DFT results

[WC] ordered W0.75Mo0.25 (P2/m, #10): density of states within about 0.2 eV of the Fermi level = 0.480 states/eV per atom, mean Fermi velocity = 7.392 10⁵ m/s
[GGA-PBE] MnFe3 (C2/m, #12), +4.5% uniaxial strain along [001]: net moment = 0.00 μB/atom
[GGA-PBE] Sb2Se3, sheet: hole mass (harmonic mean over directions) = 0.581 m_e
[DFT-LDA] TiSiO4 (P-3m1, #164): hole mass (harmonic mean over directions) = 1.106 m_e
[GGA-PBEsol] Ca2Ge (Fm-3m): energy of formation = -0.62 eV/atom
[GGA-PBEsol] Hf4CdAlC2 (P-6m2, #187) (remark: doubtful: it includes the strain energy of another functional's geometry): energy of formation = -0.66 eV/atom
[PBE+D4] As (Pm-3m): volume = 19.8 Å³/atom; vs expt.: As (R-3m): volume = 21.30 Å³/atom (4 K, diffraction)
[PBE+D3(BJ)] Mo3ReS8 (P-6m2, #187), -1% biaxial strain in the (0001) plane: strain normal to the (0001) plane = 0.570 %
[GFN1-xTB (tight binding)] AlB3N2P2 (P-6m2, #187) (remark: doubtful: it relaxed to a cell whose proportions differ from the given one's by over 8%): lowest optical phonon at the zone centre (negative if imaginary) = -270.0 cm⁻¹
[GGA-PBEsol] tetragonal rutile VO2, +2.4% biaxial strain in the (001) plane (remark: doubtful): spin polarisation near the Fermi level = 70.11 %, energy relative to the unstrained cell = 14.30 meV/atom
[MACE-MPA-0 (machine-learned potential)] KLaHfO4 (P4/nmm, #129): lowest optical phonon at the zone centre (negative if imaginary) = 37.67 cm⁻¹
[DFT-LDA] BaPbZr2O6 (Cm) (remark: doubtful): hole mass (harmonic mean over directions) = 1.607 m_e
[r2SCAN+rVV10] Li3Fe3TeO8 (R-3m, #166): calculated band gap = 0.00 eV
[GGA-PBE] Pb2TiRuO6 (I4/m, #87): density of states at the Fermi level = 0.262 states/eV per atom, spin polarisation near the Fermi level = -99.59 %, largest spin moment on one atom = 1.355 μB
[PET-OMat-S (machine-learned potential)] ordered Sc0.5In0.5N (P4/mmm, #123), +1.2% uniaxial strain along [110]: energy relative to the unstrained cell = 1.297 meV/atom, uniaxial stress, positive in tension = 2.739 GPa
[HSE06 hybrid DFT] Cr3CoS4Br4, 2D slab, +2.4% uniaxial strain along a shortest lattice vector: net moment = 0.75 μB/atom
[PBE+D3(BJ)] CuPt-ordered Ga0.5Al0.5As, +1.5% uniaxial strain along [1-100]: energy relative to the unstrained cell = 1.724 meV/atom, uniaxial stress, positive in tension = 1.628 GPa
[rVV10] ZnSiSe3 (Cm, #8), at 1.5 GPa: volume = 23.4 Å³/atom
[rev-vdW-DF2] GeTaCSn (P3m1, #156): energy of formation = 0.34 eV/atom
[GGA-PBE] zinc-blende CdS (F-43m): Poisson's ratio (Hill average) = 0.355, longitudinal speed of sound in a polycrystal = 4.098 km/s, transverse speed of sound in a polycrystal = 1.944 km/s, elastic Debye temperature = 219.3 K; vs expt.: CdS (P63mc): longitudinal speed of sound = 4.25 km/s (single crystal, low temperature, resonant Brillouin scattering), transverse speed of sound = 1.76 km/s, Debye temperature = 215 K (from elastic constants, low-temperature limit, T = 0); CdS (hexagonal, P63mc): Poisson's ratio = 0.38 (polycrystal, 293 K)
[SevenNet-l3i5 (machine-learned potential)] Pb2GeS3 (P-3m1, #164), -2.4% biaxial strain in the (0001) plane: volume = 24.2 Å³/atom
[HSE06@PBE] WMoS2Te2 (P3m1, #156), +4.5% biaxial strain in the (0001) plane, other dimensions held: calculated band gap = 0.59 eV
[PET-OMat-S (machine-learned potential)] MgCrPBr (Pmm2, #25), +3% shear strain between [010] and [001]: energy relative to the unstrained cell = 0.966 meV/atom, shear stress = 0.402 GPa
[GGA-PBE] MgZnO2 (P3m1), +0.5% biaxial strain in the (0001) plane: calculated smallest direct gap = 1.713 eV; vs expt.: MgZnO2 (alloy, P63mc): band gap = 4.5 eV (film)
[GGA-PBEsol] CaCdPb (P-62m, #189) (remark: doubtful): density of states within about 0.2 eV of the Fermi level = 0.210 states/eV per atom
[GFN1-xTB (tight binding)] cubic BP: volume = 12.0 Å³/atom; vs expt.: volume = 11.68 Å³/atom (diffraction)
[r2SCAN meta-GGA] hexagonal ReB2, +1% uniaxial strain along [1-100]: density of states within about 0.2 eV of the Fermi level = 0.197 states/eV per atom, energy relative to the unstrained cell = 1.761 meV/atom, uniaxial stress, positive in tension = 6.157 GPa
[SevenNet-l3i5 (machine-learned potential)] Ca2ScNbO6 (I4/m, #87): energy of formation = -3.04 eV/atom
[GGA-PBEsol] K2PtC2 (P-3m1), +3% biaxial strain in the (11-20) plane: mean in-plane stress, positive in tension = 5.134 GPa
[MACE-MPA-0 (machine-learned potential)] ordered CdS0.4Se0.6 (C2/m, #12), +2.25% shear strain between [100] and [010]: energy relative to the unstrained cell = 1.019 meV/atom, shear stress = 0.640 GPa
[GGA-PBEsol] HfZrPdPtSi2 (Pmc21, #26), +1.6% biaxial strain in the (010) plane: lattice constant a = 3.928 Å, lattice constant b = 7.451 Å, lattice constant c = 6.656 Å, density = 10.70 g/cm³, mean distance to the nearest neighbour = 2.565 Å, shortest distance from Pd to its first shell of neighbours = 2.466 Å
[PBE+rVV10L] WTiSe2Te2 (P3m1, #156): density of states within about 0.2 eV of the Fermi level = 0.413 states/eV per atom